First-principles data

| formula | space group | functional | calculated band gap [eV] | observed |
|---|---|---|---|---|
| orthorhombic KVO3 | No. 57 | HSE06 hybrid DFT | 4.62 | band gap 3.1 eV (powder, 295 K, diffuse reflectance) |
| Na2ZnBe2O4 | Cm | r2SCAN meta-GGA | 2.05 | - |
| Mg3ZrB6O14 | Cm | r2SCAN meta-GGA | 4.21 | - |
| triclinic Sr3Ca3Ti2Ge4O18 | No. 1 | HSE06 hybrid DFT | 4.59 | - |
| Ag2IrGa | Fm-3m | r2SCAN meta-GGA | 0.00 | - |
| triclinic GeS2 | No. 1 | HSE06 hybrid DFT | 3.96 | GeS2 (amorphous): optical gap 3.15 eV |
| monoclinic Y2PtSe4 | No. 11 | r²SCAN+rVV10 | 0.63 | - |
| orthorhombic Ba2Sr3(BO3)3Br | No. 20 | DD-RSH-CAM with spin-orbit coupling | 7.58 | - |